Simulation summary

At the HISS level, SnCdGeO5 (C2/c) shows a theoretical lowest direct bandgap of 4.782 eV.
At the hybrid DFT (HSE06) level, chalcopyrite silver aluminum selenide (1.5 GPa) shows a theoretical lowest direct bandgap of 2.386 eV. In experiments on AgAlSe2 (chalcopyrite, I-42d) at ambient pressure, the band gap is 2.55 eV.
According to GW (G0W0@HSE06), WZ indium arsenide (ε_[0001] = -0.8%, uniaxial) has a theoretical lowest direct bandgap of 0.593 eV. As measured, InAs (wurtzite, P63mc) has a band gap of 0.48 eV (nanostructure, 10 K, polarized photocurrent spectroscopy).
According to evGW0@r2SCAN, orthorhombic BeSiN2 (Pna21) (+1.6% biaxial strain in the (001) plane) has a theoretical lowest direct bandgap of 7.272 eV.
At the vdW-DF-cx level, Lu4N2O3 (C2/m) shows a theoretical lowest direct bandgap of 1.980 eV.
According to DFT (r2SCAN), ZnIn2Se4 (zinc indium selenide) (P-42m) ((001)-plane biaxial strain: +2%, cell clamped out of plane) has a theoretical lowest direct bandgap of 1.256 eV. Experimentally, unstrained ZnIn2Se4 (alloy, I-42m) has a smallest direct gap of 1.82 eV.
At the B1WC level, Cd3HgS2Te2 (P3m1) shows a theoretical lowest direct bandgap of 0.545 eV.
At the QSGW level, ilmenite-type zinc metatitanate shows a theoretical lowest direct bandgap of 6.058 eV. Experiment gives it a band gap of 3.1 eV.
At the hybrid DFT (HSE06) level, AlZnAgS3 (Cm) (same cell size and shape as AgZnGaS3) shows a theoretical lowest direct bandgap of 2.499 eV.
According to hybrid DFT (HSE06), HgSb2S2Cl2 (C2/m) (same cell size and shape as HgSb2Se2Cl2) has a theoretical lowest direct bandgap of 1.821 eV.
According to hybrid DFT (HSE06), AgCd2GaTe4 (I-42m) (+1% biaxial strain in the (001) plane) has a theoretical lowest direct bandgap of 1.299 eV, an elastic strain energy of 0.906 meV/atom and a mean in-plane stress (negative in compression) of 0.433 GPa.
According to DD-RSH-CAM, high-temperature tetragonal niobium oxyphosphate (+1.6% (100) biaxial strain) has a theoretical lowest direct bandgap of 7.054 eV.
At the DFT (r2SCAN) level, zinc-blende InP (F-43m) (+2.4% shear strain between [110] and [001]) shows a theoretical lowest direct bandgap of 0.950 eV. Experimentally, unstrained InP (F-43m) has a band gap of 1.35 eV (300 K).
At the hybrid DFT (HSE06) level, Zn3Hg2Cd3S8 (P3m1) (4.5 GPa) shows a theoretical lowest direct bandgap of 1.706 eV.
According to hybrid DFT (HSE06), TiSi3C4 (Cm) has a theoretical lowest direct bandgap of 2.444 eV and a harmonic average of the effective mass of holes over crystal directions of 0.905 mₑ.
At the hybrid DFT (HSE06) level, Mg2ZnCdSn2O8 (Imm2) shows a theoretical lowest direct bandgap of 3.486 eV.
At the B3PW91 level, BaNaSb (P4/nmm) shows a theoretical lowest direct bandgap of 1.613 eV.
At the DD-r2SCANH level, In5AgS4Se4 (P-42m) shows a theoretical lowest direct bandgap of 1.694 eV.
At the MS0 level, LiCs2OCl (P4/mmm) shows a theoretical lowest direct bandgap of 2.796 eV.
At the GW (G0W0@PBE) level, Sn2HfS5Se (Cm) (-4.5% strain along [001], no Poisson relaxation) shows a theoretical lowest direct bandgap of 1.670 eV.
At the WC level, Mg2Si (Fm-3m) (+2.4% uniaxial strain along [001]) (remark: doubtful: the gap is so narrow that the bands may be crossed or inverted) shows a theoretical lowest direct bandgap of 1.714 eV. As measured, unstrained Mg2Si (Fm-3m) has a smallest direct gap of 2.17 eV (roughly, at 77 K, by reflectivity).
According to GW (G0W0@r2SCAN), MgCa2Se3 (P-3m1) has a theoretical lowest direct bandgap of 4.403 eV.
According to B1WC, AlGaN2 (R-3m) (ε_[0001] = +0.75%, uniaxial) has a theoretical lowest direct bandgap of 3.780 eV.
At the vdW-DF3-opt1 level, BiSeBr (bismuth selenobromide) (P63mc) (+2.25% (0001) biaxial strain) shows a theoretical lowest direct bandgap of 1.204 eV. Experiment gives BiSeBr (Pnma) a smallest direct gap of 1.54 eV (film, room-temperature photoluminescence peak).